Calculated properties

[HSE06+D3] tetragonal CHN, 1.5 GPa (remark: without LO-TO splitting): top optical phonon = 3201 cm⁻¹
[hybrid DFT (HSE06)] Cd2 Mg1 Te6 Zn3 (space group Pmm2): volume = 31.8 Å³ per atom
[hybrid DFT (HSE06)] Ag1 Cu2 In1 Se4 Ti1 (space group P-42m): volume = 26.0 Å³ per atom
[PBEsol+DMFT] Al3 Fe1 Mn2 (space group P4/mmm), biaxial ε∥ = +1%, (001) plane: largest lasting moment of a d shell in the paramagnet = 2.169 μB, largest instantaneous moment of a d shell = 2.687 μB
[DFT-PBEsol] Ga2AlAs2Sb (space group P3m1): lowest optical phonon at the zone centre (negative if imaginary) = 29.95 cm⁻¹
[SevenNet-0 (machine-learned potential)] RbIn3I4 (space group Cmmm): bulk modulus = 15 GPa
[PET-OMat-S+D3(BJ) (machine-learned potential)] F3 Lu1 (space group P63/m): bulk modulus = 85 GPa
[DFT-PBEsol] Al5 Ir1 Ta2 (space group C2/m): lowest optical phonon at the zone centre (negative if imaginary) = -28.62 cm⁻¹
[DFT-PBEsol] Ni6 Pd3 Pt1 (space group Pm), Pm-type order, 18% pairs of dissimilar atoms: volume = 12.3 Å³ per atom
[SevenNet-l3i5 (machine-learned potential)] Zn2SiO4 (space group I-42d), at 5 GPa: volume = 11.4 Å³ per atom [measured: Zn2SiO4 (R-3) at ambient pressure: volume = 12.52 Å³/atom (diffraction)]
[LAK] PdIn (space group Pm-3m), +3% biaxial strain in the (111) plane: density of states within about 0.2 eV of the Fermi level = 0.358 states/eV per atom, mean in-plane stress, positive in tension = 4.885 GPa
[DFT-PBEsol] Fe4CoGa5 (space group P4/mmm): lattice constant a = 2.867 Å, lattice constant c = 14.33 Å, density = 8.893 g/cm³, mean distance to the nearest neighbour = 2.481 Å
[rVV10] As1 Sc4 Se4 (space group C2/m), using the Sc4AsTe4 cell parameters: calculated band gap = 0.00 eV
[HSE12s] Cl2 Cr1 F4 La1 (space group I4/mmm), biaxial ε∥ = -1%, (001) plane: net moment = 0.38 μB per atom
[hybrid DFT (HSE06)] Mg4ZnSeTe4 (space group I-4m2): calculated smallest direct gap = 2.750 eV
[OFR2] C2 Cs1 Pd1 Rb1 (space group P3m1): volume = 27.2 Å³ per atom